Computed values

WFeSi [F-43m]
functional: HSE
theoretical E_g (direct): 1.43 eV
theoretical band gap in the presence of spin-orbit coupling: 0.58 eV

LiMoOCl2F3 [P-1], (011) slab
functional: r2SCAN+rVV10
E_surf: 0.27 J m⁻²

Li2BeSnTe4 [Pc]
functional: r2SCAN+rVV10
magnetization M: 0.00 Bohr magnetons per atom

MgGa2SiAs4 [I-4]
functional: HSE
theoretical E_g (direct): 1.35 eV

HfMoSi [P4/nmm]
functional: r²SCAN
theoretical band gap E_g: 0.00 eV

BaSbO3 [R-3]
functional: HSE
theoretical band gap E_g: 1.53 eV
observed: BaSbO3 (breathing-distorted cubic perovskite, Fm-3m): smallest direct gap 2.54 eV (powder, 300 K, diffuse reflectance spectroscopy)

LuCl [P-6m2]
functional: r²SCAN
G: 38 GPa
E: 92 GPa

wurtzite ZnS, temperature: 300
functional: Boltzmann equation in the hybrid HSE06
orientation-averaged phonon thermal conductivity at 300 K calculated with the HSE06 hybrid functional: 35.8 W/m·K
lattice thermal conductivity along the least conductive direction at 300 K (BTE, HSE06): 35.35 W/m·K
κ_ph anisotropy ratio (max/min, 300 K, HSE06-BTE): 1.04
mean relative phonon linewidth at 300 K (BTE, HSE06): 1.92 %
fractional contribution of the wave-like channel to κ_ph at T = 300 K (BTE, HSE06 force constants): 0.20 %
observed: ZnS (F-43m): thermal conductivity 27 W/(m K) (m-ZnS grade)

NaNbO3 [Pc]
functional: PBEsol, of the electrons alone, at long wavelengths
n: 2.339
birefringence: 0.071

Cu3BO3 [R-3c], temperature: 300
functional: Boltzmann equation in r2SCAN+U
average κ_lat (r2SCAN+U, 300 K): 2.80 W/m·K
lowest directional κ_L at 300 K (r2SCAN+U, phonon BTE): 1.31 W/m·K
r2SCAN+U Boltzmann-transport phonon thermal conductivity anisotropy factor (highest/lowest direction) at T = 300 K: 2.70
mean relative phonon linewidth at 300 K (BTE, r2SCAN+U): 7.10 %
wave-like tunneling fraction of the lattice thermal conductivity at 300 K from the Boltzmann transport equation with r2SCAN+U: 24.00 %

LiAuGe2Cl6 [Pa-3]
functional: r²SCAN
formation energy per atom: -1.08 eV atom⁻¹

Cu3Hg2Ga3Ge4Te16 [P-4]
functional: perturbation theory (r2SCAN)
AMSET input high-frequency relative permittivity: 11.9